| crystal | space group | case | method | volume [Å³/atom] | lab value |
|---|---|---|---|---|---|
| Mo₃S₃Se₂Te | P3m1, No. 156 | uniaxial strain ε = +0.8% along [11̄00] | BEEF-vdW | 21.7 | - |
| chalcopyrite magnesium silicon nitride | I4̄2d, No. 122 | +2% (001) biaxial strain | PET-OMAD-S (machine-learned potential) | 10.7 | - |
| W₂TiB₂ | P4/mbm, No. 127 | - | HSE06 | 11.2 | - |
| ZnSiAsP | I2₁2₁2₁, No. 24 | - | r2SCAN | 20.1 | - |
| cubic cadmium telluride | - | - | CHGNet 0.3.0+D3(BJ) (machine-learned potential) | 34.7 | volume 34.01 Å³/atom (diffraction) |
| Li₂RaPbSe₄ | I4̄2m, No. 121 | - | r²SCAN+SOC | 28.9 | - |
| Ba₂CdGa₂O₆ | C2/m, No. 12 | - | HSE06 | 16.3 | - |
| RhIr₂Mg₃ | P4/mmm, No. 123 | - | r2SCAN | 14.8 | - |